First-principles data

## MgZn₄O₅ [R3m, no. 160], Ga-for-Zn substitution (site 3 of 4), with 8.33% gallium
revPBE results
computed largest energy gap near the Fermi level: 0.831 eV
computed energy of the lowest unoccupied state relative to the highest occupied state: 0.000 eV
lab value: Zn0.8Mg0.2O (alloy, wurtzite, P63mc): optical gap = 3.75 eV (film, 300 K, nominal composition, Mg fraction 0.1725 by EDX, Tauc plot of absorption)

## CrHf₂CN₂ [P3m1, no. 156]
PBEsol results
lattice parameter a: 3.173 angstrom
length of lattice vector c: 7.349 angstrom
crystallographic density Dx: 11.64 g/cm^3
average nearest-neighbor distance ⟨dNN⟩: 2.151 angstrom
shortest nearest-neighbor distance: 2.063 angstrom

## (100) MgNiF₄ surface [Cmmm, no. 65], film thickness 6.6 Å
PBEsol results
ionization energy: 7.87 eV

## wurtzite BP [P63mc], (10-10) surface, 16.5 Å film
HSE06 results
computed Eg^dir: 2.232 eV
lab value: BP (F-43m): smallest direct gap = 4.25 eV (film, photo- and electroreflectance)

## (112̄0) ferroelectric LiTaO₃ surface [R3c, no. 161], film thickness 7.8 Å
vdW-DF results
computed energy gap: 3.02 eV
lab value: bulk LiTaO3 (R3c): band gap = 4.7 eV

## (001) Pt₃Au surface [C2/c, no. 15], film thickness 4.6 Å
PBEsol results
γ_surf: 1.64 J/m^2

## HfGeSi₄N₈ [Pm, no. 6]
GFN1-xTB (tight binding) results
vt (polycrystal): 2.627 km/s
Debye temperature derived from elastic moduli: 383.6 K

## (110) Heusler Co₂MnSi surface, film thickness 3.9 Å
LDA results
density of states within about 0.2 eV of the Fermi energy: 0.902 states/eV per atom
spin polarization near EF: 0.64 %
largest atomic spin magnetic moment: 3.671 μ_B

## WSSe [P3̄m1, no. 164], two-dimensional (2D) nanosheet, thickness 1 layer
PBE+D3(BJ) results
remark: doubtful
conduction-band effective mass: 0.64 m₀

## HfTa₂Ge₆ [C222, no. 21], neutral Ge vacancy (next to 5 Ge, 3 Hf and 2 Ta), supercell size: 36 atoms
LDA results
density of states within about 0.4 eV of the Fermi energy: 0.336 states/eV per atom

## Ga₄PAs₂Sb [Cm, no. 8]
PBE results
bulk modulus B: 58 GPa

## MgZnSe₂ [P4̄m2, no. 115]
PBEsol results
crystallographic density Dx: 4.242 g/cm^3
average nearest-neighbor distance ⟨dNN⟩: 2.483 angstrom
mean Zn–neighbor distance (4 nearest neighbors): 2.459 angstrom
mean Mg–neighbor distance (4 nearest neighbors): 2.555 angstrom

## Sc3In2AlN6 [C2/m]
revPBE results
conduction-band effective mass: 0.53 m₀

## (101̄0) NbMo₂ surface [P3̄m1, no. 164], film thickness 3.9 Å
PBEsol results
WF: 4.30 eV

## ZrGeO₄ [Cmmm, no. 65]
PBEsol results
lattice parameter a: 6.542 angstrom
b lattice parameter: 6.675 angstrom
length of lattice vector c: 3.053 angstrom
crystallographic density Dx: 5.676 g/cm^3
average nearest-neighbor distance ⟨dNN⟩: 1.945 angstrom
shortest nearest-neighbor distance: 1.900 angstrom

## Bi₂OS₂ [P4/nmm, no. 129], two-dimensional (2D) nanosheet, 2-layer slab
LDA results
remark: doubtful: the k-points may have missed a band edge, or a crossing of bands
computed Eg^dir: 0.647 eV
lab value: bulk Bi2OS2 (tetragonal layered, CeOBiS2 type, P4/nmm): band gap = 0.99 eV (powder, diffuse reflectance)

## Ba4HfZrSn2O12 [I4/mmm]
PBE results
bulk modulus B: 145 GPa

## Ti3SnO8 [R-3]
PBE results
direction-averaged hole mass mh (harmonic mean): 0.778 m₀

## Cd₃ZnS₃Se [P3m1, no. 156], neutral S vacancy (site 3 of 3), pure-element reservoirs, 32-atom supercell
PBE results
ΔEf: 2.75 eV

## SnS₂ [I4̄2d, no. 122], neutral S vacancy, 30-atom supercell, Sn-rich conditions
PBEsol results
remark: doubtful: it includes the strain energy of another functional's geometry
ΔEf: 0.61 eV

## Sr₄Al₃GaSi₄H₄ [P3m1, no. 156]
r2SCAN results
cell volume per atom: 19.0 Å^3/atom

## (010) H-LaBO₃ surface [P2₁/m, no. 11], film thickness 7.7 Å
HSE06 results
electron affinity χ: 2.01 eV

## brookite TiO2 [Pbca]
HSE06 results
computed largest energy gap near the Fermi level: 3.884 eV
computed energy of the lowest unoccupied state relative to the highest occupied state: 3.884 eV
lab value: band gap = 3.2 eV (brookite, direct)

## GeSiC [P3m1, no. 156]
r2SCAN results
density of states within about 0.4 eV of the Fermi energy: 0.176 states/eV per atom